DFT results

rocksalt InAs / WC / density of states within about 0.2 eV of the Fermi level 0.560 states/eV per atom / mean Fermi velocity 8.684 10⁵ m/s / energy relative to the wurtzite structure 119.3 meV/atom
orthorhombic ordered W0.5Mo0.5 (space group #38), -0.75% strain applied along the [010] axis / DFT-PBEsol / volume 15.5 Å³ per atom
rocksalt AgCl, cell parameters taken from NaCl / r2SCAN+D3(BJ) (remark: without LO-TO splitting) / highest zone-center phonon frequency 120 cm⁻¹ [lab value: unstrained AgCl (Fm-3m): highest zone-centre phonon = 119 cm⁻¹ (25 K, far-infrared reflection)]
zincblende AlAs, +0.5% (001) biaxial strain / GFN1-xTB (tight binding) (remark: without LO-TO splitting) / highest zone-center phonon frequency 336 cm⁻¹ [lab value: unstrained AlAs (zinc blende, F-43m): highest zone-centre phonon = 363 cm⁻¹ (Raman)]
rhombohedral ordered CdS0.8Te0.2 (space group #160) / Stillinger-Weber (force field) (remark: without LO-TO splitting) / highest zone-center phonon frequency 372 cm⁻¹
cubic Co3PbN (space group #221) / PET-OMat-S (machine-learned potential) / lowest optical phonon at the zone centre (negative if imaginary) 128.7 cm⁻¹
ThFe2 (space group Fd-3m), spins ferromagnetic / DFT-PBEsol / volume 15.8 Å³ per atom [lab value: ThFe2 (I4/mmm): volume = 26.69 Å³/atom (diffraction)]
monoclinic ordered Sn0.5Ge0.125Si0.375 (space group #6), -1% strain applied along the [010] axis / PET-OMAD-S (machine-learned potential) / energy relative to the unstrained cell 0.575 meV/atom / uniaxial stress, positive in tension -0.663 GPa
MoSi2-type Au2Al, P = 16 GPa / DFT-PBEsol (remark: without LO-TO splitting) / highest zone-center phonon frequency 256 cm⁻¹
WSSe, 2D sheet / HSE06@PBE / calculated smallest direct gap 2.492 eV
hexagonal NbSnS4 (space group #187) / rVV10 / volume 21.5 Å³ per atom
body-centered cubic Au / DFT-PBEsol / density of states within about 0.2 eV of the Fermi level 0.281 states/eV per atom / mean Fermi velocity 14.07 10⁵ m/s / elastic constant C11 168.1 GPa / elastic constant C12 178.2 GPa / elastic constant C44 72.51 GPa